Crystal & Space group & Functional & Remark & Result & experiment \\
\hline
monoclinic TaNi3 & P21/m, No. 11 & revPBE+D3 & - & local spin moment on Ni 0.00 Bohr magnetons & - \\
distorted-rutile niobium dioxide & I41/a, No. 88 & PBE+D3 & - & high-frequency dielectric constant 13.1 & electronic permittivity 7.2 (low-temperature phase (distorted rutile), in the basal plane, 298 K, IR reflectance oscillator fit) \\
pyrite-type silicon diarsenide & - & vdW-DF3-opt2 & - & cell volume per atom 18.8 Å3/atom & volume 18.21 Å³/atom (diffraction) \\
otavite (cadmium carbonate) & - & PBE0 & - & polycrystalline shear modulus G 35.9 GPa; E_iso 96.4 GPa; isotropic Poisson's ratio 0.341; elastic stiffness c11 186 GPa; elastic stiffness c12 94.1 GPa; elastic stiffness c13 74.6 GPa & - \\
B1 calcium selenide & - & vdW-DF-cx & - & zone-center TO phonon frequency 184 cm^-1 & zone-centre TO phonon 168 cm⁻¹ \\
CsOs2O6 & Fd-3m & rev-vdW-DF2 & - & formation energy -1.37 eV atom⁻¹ & - \\
hexagonal RbSc(SeO3)2 & P63mc, No. 186 & r²SCAN & - & unit-cell parameter a 5.622 angstrom; lattice parameter c 12.263 angstrom & a = 5.593, c = 12.233 Å (298 K, diffraction) \\
KF & Fm-3m & vdW-DF3-opt2 & - & cell volume per atom 18.7 Å3/atom & volume 19.11 Å³/atom (diffraction) \\
SrB6 & Pm-3m & revTPSS & - & unit-cell parameter a 4.178 angstrom & a = 4.198 Å \\
scheelite hafnium germanate & - & SCAN & - & elastic stiffness c33 352 GPa; elastic stiffness c44 85.0 GPa; elastic stiffness c66 114 GPa & - \\
siderite (FeCO3) & R-3c & revPBE+D3 & D3 may have made this false & bulk modulus K 114 GPa & bulk modulus 117 GPa (siderite, 300 K) \\
cubic silicon tetraiodide & Pa-3, No. 205 & optB88-vdW & - & calculated VBM–CBM gap 2.47 eV & - \\